{"formula": "PdSn", "case": "(010)-oriented film, ca. 8 Å thick, outermost palladium exchanged for silver", "xc": "DFT-PBE", "mean distance to the closest neighbouring atom [Å]": 2.737, "z_max − z_min of the atomic positions [Å]": 6.354, "distance from a substituted site to the nearest host atom in the film [Å]": 2.795}
{"formula": "wurtzite SiGe", "sg": "P63mc", "case": "(10-10) surface, 6.8 Å film, hydrogen-capped", "xc": "DFT-r2SCAN", "ionisation energy [eV]": 4.7}
{"formula": "zinc-blende ZnS(110) surface", "case": "slab thickness = 5.7 Å", "xc": "DFT-r2SCAN", "mean distance to the closest neighbouring atom [Å]": 2.275, "film thickness measured between the outermost atomic centers [Å]": 4.040, "shortest interatomic distance [Å]": 2.252}
{"formula": "SbFeO3", "sg": "R3c", "xc": "DFT-PBEsol", "lattice parameter a [Å]": 5.540, "cell length c [Å]": 13.72}
{"formula": "GaAlSb2", "sg": "Cm", "case": "(010) surface, 5.6 Å film", "xc": "MACE-MPA-0 (machine-learned potential)", "surface energy γ [J/m2]": 0.2}
{"formula": "monoclinic PtPdS4", "sg": "P2/m", "case": "2D sheet, 1-layer-thick film", "xc": "DFT-PBE", "ionisation energy [eV]": 6.1}
{"formula": "monoclinic Mg4SeTe3(010) surface", "sg": "Cm", "case": "slab thickness = 6.8 Å", "xc": "DFT (LDA)", "remark": "doubtful: it includes the strain energy of another functional's geometry", "surface energy γ [J/m2]": 0.5}
{"formula": "Sn3GeSe4", "sg": "Pm-3m", "xc": "rev-vdW-DF2", "mean atomic volume [A^3/atom]": 26}
{"formula": "rhombohedral Tl2ClBr(11-20) surface", "sg": "R-3m", "case": "slab thickness = 9.1 Å", "xc": "DFT-HSE06", "calculated energy band gap [eV]": 3.7}
{"formula": "trigonal Cd5HgS3Te3", "sg": "P3m1", "case": "iodine atom occupying a tellurium lattice site (site 2 of 3), 1/9 substitution", "xc": "DFT-PBEsol", "remark": "doubtful", "cell length c [Å]": 21.43}
{"formula": "MnO2", "case": "(100)-oriented film, ca. 9 Å thick", "xc": "DFT (LDA)", "remark": "not the ground state", "electron work function [eV]": 6.8}
{"formula": "NiAs-type MgTe", "sg": "P63/mmc", "case": "(10-10) surface, 18.3 Å film", "xc": "MS2", "CBM depth below vacuum [eV]": 4.5}
{"formula": "tetragonal Na2CdSnTe4(100) surface", "sg": "I-42m", "case": "slab thickness = 12.3 Å", "xc": "DFT (LDA)", "remark": "doubtful: it includes the strain energy of another functional's geometry", "surface energy γ [J/m2]": 0.3}
{"formula": "rhombohedral ZnTlGaO4(11-20) surface", "sg": "R3m", "case": "slab thickness = 6.8 Å", "xc": "PBE+D3(BJ)", "ionisation energy [eV]": 6.1}
{"formula": "orthorhombic NiGe(010) surface", "sg": "Pmmn", "case": "slab thickness = 10.1 Å", "xc": "DFT-PBE", "DOS near E_F (about ±0.2 eV) [states/eV per atom]": 0.410}
{"formula": "wurtzite AlAs", "sg": "P63mc", "case": "lead atom occupying an aluminum lattice site, 25% Pb-doped", "xc": "DFT (LDA)", "lattice parameter a [Å]": 4.042, "cell length c [Å]": 7.006, "average distance from the dopant site to its 4 nearest neighbors [Å]": 2.768, "relative change in volume per atom [%]": 10.24}
{"formula": "trigonal ZrSnTe4", "sg": "P-3m1", "case": "gallium atom occupying a tin lattice site, 1/4 substitution", "xc": "rev-vdW-DF2", "ΔE_sub [eV]": 0.0}
{"formula": "hexagonal RbLiO(11-20) surface", "sg": "P63/mmc", "case": "slab thickness = 3.4 Å", "xc": "DFT (LDA)", "mean distance to the closest neighbouring atom [Å]": 2.003, "film thickness measured between the outermost atomic centers [Å]": 4.510, "shortest interatomic distance [Å]": 1.748}
{"formula": "trigonal GaAlN2(11-20) surface", "sg": "P3m1", "case": "slab thickness = 7.9 Å", "xc": "DFT (LDA)", "CBM depth below vacuum [eV]": 4.0}
{"formula": "NiAs-type ZrTe(11-20) surface", "case": "slab thickness = 7.5 Å", "xc": "DFT-PBE", "DOS near E_F (about ±0.4 eV) [states/eV per atom]": 0.688}
{"formula": "chalcopyrite AgInSe2", "sg": "I-42d", "measured": "longitudinal speed of sound = 3.3 km/s (by ultrasonic resonance interference, on a polycrystal), transverse speed of sound = 1.515 km/s (tetragonal chalcopyrite, ceramic, ultrasonic resonance interference), Debye temperature = 138 K (chalcopyrite, single crystal)", "xc": "DFT-PBE", "C44 [GPa]": 19.76, "Voigt-Reuss-Hill Poisson ratio ν_VRH": 0.358, "speed of sound (longitudinal, polycrystalline) [km s⁻¹]": 3.408, "polycrystalline transverse sound velocity [km s⁻¹]": 1.603, "θ_D from the mean sound velocity [K]": 174.9}
{"formula": "zeta′-Au5Sn", "case": "palladium atom occupying a gold lattice site (next to 10 Au and 2 Sn), 5% Pd-doped", "xc": "DFT-r2SCAN", "lattice parameter a [Å]": 5.111, "cell length c [Å]": 14.63, "average distance from the dopant site to its 12 nearest neighbors [Å]": 2.932, "relative change in volume per atom [%]": -0.707}
{"formula": "cubic NiCu2Al", "sg": "F-43m", "xc": "DFT-PBEsol", "remark": "without LO-TO splitting", "highest phonon wavenumber at q = 0 (without LO–TO splitting) [cm-1]": 315}
{"formula": "ε-InSe", "case": "2D sheet, layer count 2", "xc": "PBE+D3(BJ)", "effective mass of electrons [m_e]": 0.15}